zinc-blende InSb: calculated and measured properties

Density
- calculated, DFT-PBEsol: 5.666 g/cm³
- calculated, r2SCANh: 5.64 g/cm³
- calculated, r2SCAN+rVV10: 5.67 g/cm³
- calculated, DFT-r2SCAN: 5.576 g/cm³
- calculated, DFT-PBE: 5.377 g/cm³
- calculated, HSE06+D3: 5.88 g/cm³
- calculated, DFT-HSE06: 5.6 g/cm³
- calculated, DFT (LDA): 5.827 g/cm³
- lab: 5.8 g/cm³ (zincblende, 300 K)
- lab: 5770 kg/m³, or 5.77 g/cm³ (cubic -43m)
- lab: 5.76 g/cm³ (single crystal)
- lab: 5.78 g/cm³ (cubic)

C44
- calculated, PW91: 26.17 GPa
- calculated, DFT-HSE06: 30.7 GPa
- calculated, DFT-PBE: 25.32 GPa
- calculated, r2SCAN+D3: 30.2 GPa
- calculated, rev-vdW-DF2: 22.38 GPa
- calculated, DFT-PBEsol: 26.67 GPa
- calculated, revPBE+D3: 26.6 GPa
- calculated, PBE+D3(BJ): 26.77 GPa
- calculated, r2SCAN0: 33.6 GPa
- calculated, optB86b-vdW: 24.79 GPa
- calculated, PET-OMAD-S (machine-learned potential): 30.72 GPa
- calculated, MS2: 23.31 GPa
- calculated, BLYP: 23.3 GPa
- calculated, DFT (LDA): 29.16 GPa
- lab: 30.2 GPa (single crystal, 300 K)

Debye temperature
- calculated, vdW-DF3-opt2: 187 K
- calculated, DFT-HSE06: 208 K
- calculated, DFT-r2SCAN: 202 K
- calculated, rVV10: 182 K
- calculated, DFT-PBE: 190 K
- calculated, r2SCAN+D3: 203 K
- calculated, HSE06+D3: 212 K
- calculated, DFT (LDA): 200 K
- calculated, BEEF-vdW: 183 K
- calculated, PBE0: 211 K
- calculated, DFT-PBEsol: 193.6 K
- calculated, r2SCAN0: 218 K
- calculated, PET-OMAD-S (machine-learned potential): 207.2 K
- calculated, revPBE: 187 K
- lab: 205 K
- lab: 208 K (zincblende, from elastic constants, referred to 0 K)
- lab: 200 K (zincblende, 0 K)

Longitudinal speed of sound
- calculated, optB88-vdW: 3.389 km/s
- calculated, DFT (LDA): 3.612 km/s
- calculated, PBE+D3(BJ): 3.494 km/s
- calculated, PET-MAD-S 1.6 (machine-learned potential): 3.604 km/s
- calculated, LAK: 3.58 km/s
- calculated, rev-vdW-DF2: 3.353 km/s
- calculated, vdW-DF3-opt2: 3.43 km/s
- calculated, DFT-r2SCAN: 3.61 km/s
- calculated, DFT-PBEsol: 3.515 km/s
- calculated, PET-OMat-S (machine-learned potential): 3.32 km/s
- calculated, MACE-MPA-0+D3(BJ) (machine-learned potential): 3.454 km/s
- calculated, PET-OMAD-S (machine-learned potential): 3.751 km/s
- calculated, PBEsol+D3(BJ): 3.566 km/s
- calculated, DFT-PBE: 3.417 km/s
- lab: 3.59 km/s (293 K)

Cohesive energy
- calculated, the RPA on formation and cohesion (on r2SCAN's orbitals): 2.76 eV/atom
- calculated, DFT-r2SCAN: 2.72 eV/atom
- calculated, r2SCAN+rVV10: 2.92 eV/atom
- calculated, DFT-PBE: 2.63 eV/atom
- calculated, RPA, on the r2SCAN+rVV10 structure: 2.77 eV/atom
- calculated, AFQMC, on the r2SCAN+rVV10 structure: 2.91 eV/atom
- lab: 523 kJ/mol, or 2.71 eV per atom (298 K, enthalpy of atomization at 25 C)
- lab: 538 kJ/mol, or 2.79 eV per atom (zincblende, heat of atomization at 298 K, from thermochemical data)
- lab: 2.78 eV per atom (enthalpy of atomisation)
- lab: 128.5 kcal/mol, or 2.786 eV per atom

Grüneisen parameter at 300 K
- calculated, r2SCAN+rVV10: 0.59
- calculated, PET-OMAD-S (machine-learned potential): 0.026
- calculated, DFT-r2SCAN: 0.687
- calculated, DFT-PBEsol: 0.583
- lab: 0.5 (298 K)